We ran r²SCAN on hcp Hf (space group P63/mmc) (at 1 GPa) and found that its volume is 22 Å³ per atom. As measured, Hf (P63/mmc) at ambient pressure has a volume of 22.38 Å³/atom (diffraction).

When orthorhombic ScGe (space group Cmcm) is calculated with r²SCAN, the volume is 19 Å³ per atom.

We ran GGA-PBEsol on zinc-blende AlP (space group F-43m) and found that its volume is 20 Å³ per atom.

We ran DFT-LDA on zinc-blende CdSe (+0.8% biaxial strain in the (111) plane) and found that its volume is 28 Å³ per atom. Experimentally, unstrained CdSe (P63mc) has a volume of 28.05 Å³/atom (diffraction).

We ran PET-MAD-S 1.6 (machine-learned potential) on rhombohedral TiHfN2 (space group R3m) and found that its volume is 13 Å³ per atom.

When NaNCO (space group R3m) is calculated with DFT-LDA, the volume is 13 Å³ per atom. When it is measured, the volume is 13.93 Å³/atom (diffraction).

When rhombohedral GaBAs2 (space group R3m) (-0.75% biaxial strain in the (0001) plane) is calculated with r²SCAN, the volume is 18 Å³ per atom.

When AlB2-type ScB2 (space group P6/mmm) (at 10 GPa) is calculated with PET-OMAD-S (machine-learned potential), the volume is 9 Å³ per atom. As measured, ScB2 (P6/mmm) at ambient pressure has a volume of 10.08 Å³/atom (diffraction).

When trigonal Be2MgP2 (space group P-3m1) is calculated with r²SCAN, the volume is 14 Å³ per atom.

We ran GGA-PBEsol on hexagonal NbLiO3 (space group P6_3) and found that its volume is 10 Å³ per atom. Experiment gives NbLiO3 (R3c) a volume of 10.63 Å³/atom (293 K, diffraction).

When alpha-Ti (space group P6_3/mmc) (+3% biaxial strain in the (0001) plane) is calculated with PET-OMat-S (machine-learned potential), the volume is 18 Å³ per atom. When unstrained Ti (P63/mmc) is measured, the volume is 17.66 Å³/atom (diffraction).

When tetragonal SrBaO2 (space group P4/mmm) is calculated with PET-OMAD-S (machine-learned potential), the volume is 19 Å³ per atom.

When chalcopyrite AgAlS2 (space group I-42d) is calculated with PET-OMAD-S (machine-learned potential), the volume is 21 Å³ per atom. Experiment gives it a volume of 20.80 Å³/atom (diffraction).

When rhombohedral Al4C3 (-2.4% biaxial strain in the (0001) plane) is calculated with PET-OMat-S (machine-learned potential), the volume is 11 Å³ per atom. When unstrained Al4C3 (R-3m) is measured, the volume is 11.42 Å³/atom (diffraction).

We ran GGA-PBEsol on trigonal Mg2CaN2 (space group P-3m1) and found that its volume is 13 Å³ per atom.

We ran GGA-PBE on rock-salt ScN (+1% uniaxial strain along [001]) and found that its volume is 12 Å³ per atom. Experiment gives unstrained ScN (Fm-3m) a volume of 11.39 Å³/atom (diffraction).